Simulation summary

O1-CoO2 [P-3m1] was studied in r2SCAN+U, where its bulk modulus equals 58 GPa.

Within r2SCAN+rVV10, BiRhBa [P213] is found to have a bulk modulus of 54 GPa.

Within PBE, Ir3La2Si2 [Cmcm] is found to have a bulk modulus of 138 GPa.

Within r2SCAN+rVV10, AgNaO2 [Cmcm] is found to have a bulk modulus of 55 GPa.

Within r²SCAN, TiMnRuSb [F-43m] is found to have a bulk modulus of 218 GPa.

Within r²SCAN, Fe4YSi4 [P4/nmm] (spin-restricted) is found to have a bulk modulus of 189 GPa.

Within r²SCAN, HfC2N4 [C2/c] is found to have a bulk modulus of 42 GPa.

Within r²SCAN, InZr6Sc2 [P-6m2] is found to have a bulk modulus of 86 GPa.

Within r²SCAN, Th3Cu4Sn2 [P-3m1] is found to have a bulk modulus of 90 GPa.

SbB3O6 [C2] was studied in r2SCAN+rVV10, where its bulk modulus equals 63 GPa.

antifluorite Na2O was studied in r²SCAN, where its bulk modulus equals 53 GPa. When it is measured, the bulk modulus is 55.6 GPa (synchrotron powder X-ray diffraction in a diamond anvil cell).

ReVTa [I4mm] was studied in r²SCAN, where its bulk modulus equals 261 GPa.